time-dependent LDA predicts that LiH2Cl3 in C2/c has a main peak position of the TDDFT energy-loss function of 20.8 eV.
DFT-HSE06 predicts that KCuHfS3 in No. 63 has a computed bandgap of 1.64 eV. As measured, it has an optical gap of 1.7 eV (roughly, at an unstated temperature, by diffuse reflectance, on a powder).
DFT-PBEsol predicts that LiRuCuSi in No. 216 has a net magnetic moment μ of 0.00 μB/atom.
DFT-r2SCAN predicts that TiPdB in Cmcm has a formation energy from the elements of -0.81 eV/atom.